First-principles data

HSE06 hybrid DFT gives a (11-20) thin film of lithium selenogallate (slab thickness of about 8 Å, indexed in the ordered cell, Se atoms nearest the surface replaced with Te) an IP of 6.27 eV.
DFT-LDA gives NbWS$_4$ (P-6m2) a D(E) averaged from about 0.4 eV below to about 0.4 eV above E$_F$ of 0.362 states/eV per atom.
HSE06@PBE gives BaSr4O5 (Immm) a computed band gap E$_g$ of 4.10 eV.
PET-OMAD-S (machine-learned potential) predicts that Na2InPb (P63/mmc) has a cell volume per atom of 30.0 Å³ per atom.
DFT-LDA predicts that Ge3C (P3m1) has a D(E) averaged from about 0.4 eV below to about 0.4 eV above E$_F$ of 0.154 states/eV per atom.
MACE-MPA-0+D3(BJ) (machine-learned potential) gives Cd3ZnTe2Se2 (Cmm2) a bulk modulus of 46 GPa.
DFT (PBE) gives Ti substituting for In (3-fold site) in In2CS (P3m1) (under +1% of biaxial strain in the (0001) plane (on the ordered crystal's own axes), 12.5% Ti) (remark: doubtful: the moment doesn't fit the electron count, so bands are partly filled on this k-mesh) a computed largest spacing between adjacent energy levels near the Fermi level of 0.624 eV and a computed HOMO-LUMO energy gap ΔE$_{HL}$ of 0.000 eV.
HSE06@PBE predicts that the (100) orthorhombic magnesium silicon nitride surface (13.2 Å slab) has a computed smallest valence-to-conduction band gap at the same k-point of 3.661 eV. Experiment gives MgSiN2 (Pna21) a smallest direct gap of 6.35 eV (film, optical transmittance).
DFT-LDA predicts that the (001) pyrite-type palladium diselenide surface (15.8 Å slab) has a D(E) averaged from about 0.2 eV below to about 0.2 eV above E$_F$ of 0.572 states/eV per atom.
DFT (PBEsol) gives a neutral O vacancy (site 2 of 8) in CdZnAl4O8 (Cm) (28-atom cell, from the pure elements) an energy of formation of 5.84 eV.
SevenNet-0 (machine-learned potential) gives a neutral O-site vacancy (site 1 of 4) in Hf$_4$SnGeSi$_2$O$_{16}$ (P-4m2) (24-site supercell, all Δμ = 0 relative to the elemental phases) an energy of formation of 5.91 eV.
HSE06+D3(BJ) predicts that the (0001) surface of alpha-quartz SiO2 (P3121) (16.4 Å film) has a computed smallest valence-to-conduction band gap at the same k-point of 5.647 eV. Experimentally, bulk SiO2 (P42/mnm) has an optical gap of 8.75 eV (single crystal, 290 K, optical absorption threshold).
PBE+D3(BJ) predicts that a neutral Mo-site vacancy in MoNbS$_2$Se$_2$ (P3m1) (24 atoms per supercell) has a D(E) averaged from about 0.4 eV below to about 0.4 eV above E$_F$ of 0.578 states/eV per atom.
PET-MAD-S 1.6 (machine-learned potential) gives the (10-10) VMoN$_2$ surface (P-3m1) (4.8 Å slab) a surface formation energy of 2.11 J/m².
r2SCAN meta-GGA predicts that the (010) TiVO$_4$ surface (Pmn2$_1$) (7.4 Å slab) has a maximum atom-resolved spin moment of 0.857 Bohr magnetons.
r2SCAN+rVV10 gives Au on the Ru site in RuAl$_2$ (I4/mmm) (1 in every 9 substituted) (remark: doubtful: it includes the strain energy of another functional's geometry) an energy of substitution of 2.26 eV.
HSE03 predicts that the (010) titania surface (Pnma) (5.7 Å slab) has an IP of 8.75 eV. Measurements on TiO2 (anatase, I41/amd) find an ionisation energy of 7.3 eV (valence band maximum relative to vacuum).
DFT (PBE) gives a neutral Sc vacancy (site 2 of 2) in Sc3AlN4 (I4/mmm) (32-atom cell) (remark: doubtful: the moment doesn't fit the electron count, so bands are partly filled on this k-mesh) a net magnetic moment of the simulation cell (spin only) of 0.759 Bohr magnetons and a maximum atom-resolved spin moment of 0.061 Bohr magnetons.
DFT (PBEsol) gives Ti on the vanadium site in Li$_2$CuVS$_4$ (P-42m) (1 in every 4 substituted) an energy of substitution of 0.02 eV.
MACE-MPA-0 (machine-learned potential) predicts that Al$_6$O (R-3m) has a formation enthalpy of -0.45 eV/atom.
DFT (PBEsol) gives a (10-10) film of Ta2C (about 8 Å thick) a work function φ of 3.78 eV.
r2SCAN+D4 predicts that a nanosheet of AlB$_3$N$_4$ has a computed band gap E$_g$ of 4.63 eV.
DFT (PBEsol) gives the (010) ordered Cd$_{0.5}$Zn$_{0.5}$O surface (Pmn2$_1$) (6.1 Å slab) a surface formation energy of 2.10 J/m².
DFT-LDA gives FePtNi (P3m1) a D(E) averaged from about 0.4 eV below to about 0.4 eV above E$_F$ of 0.990 states/eV per atom, an electron spin polarization in an energy window around E$_F$ of -46.56 % and a maximum atom-resolved spin moment of 2.728 Bohr magnetons.
MACE-MPA-0 (machine-learned potential) gives a neutral O vacancy (site 1 of 6) in In2GaAlO6 (Cm) (30-atom cell, from the pure elements) an energy of formation of 4.68 eV.
PW91 predicts that Au$_3$Ag (C2/m) has a D(E) averaged from about 0.2 eV below to about 0.2 eV above E$_F$ of 0.242 states/eV per atom and a Fermi-surface average of v$_F$ of 12.53 10⁵ m/s.
PET-OMat-S (machine-learned potential) gives the (110) thorium orthosilicate surface (I4$_1$/amd) (10.1 Å slab) a surface formation energy of 1.04 J/m².
DFT (PBEsol) predicts that a neutral Bi antisite on the Ni site (next to 3 Au, 3 Bi, 2 In and 3 Ni) in Ni$_2$AuInBi (P3m1) (30-site supercell, all Δμ = 0 relative to the elemental phases) has an energy of formation of 2.30 eV.
DFT (PBE) gives the (112̄0) surface plane of Ge₃SSeTe (P3m1, no. 156) (film thickness 9.9 Å) (remark: doubtful: the cells may differ in a second way, such as a distortion that only some of them made, so their differences needn't come from the stated change) a computed smallest valence-to-conduction band gap at the same k-point of 0.596 eV.
rev-vdW-DF2 gives a neutral Mo-site vacancy in SnMoS$_4$ (P-6m2) (24 atoms per supercell) (remark: doubtful: the moment doesn't fit the electron count, so bands are partly filled on this k-mesh) a net magnetic moment of the simulation cell (spin only) of 1.792 Bohr magnetons and a maximum atom-resolved spin moment of 0.208 Bohr magnetons.
DFT (PBEsol) predicts that the (110) ordered Zr$_{0.5}$Ti$_{0.5}$N surface (P4/mmm) (11.1 Å slab) has a surface formation energy of 1.54 J/m².
DFT (PBE) predicts that a neutral H-site vacancy (site 1 of 2) in CuH$_2$AsO$_4$ (Pna2$_1$) (32-site supercell, all Δμ = 0 relative to the elemental phases) has an energy of formation of 0.78 eV.